Computed values

## C40 TiSi2 (P6_222)
GGA-PBEsol results
cell volume per atom: 14 Å3/atom
experiment: TiSi2 (Fddd): volume 14.14 Å³/atom (diffraction)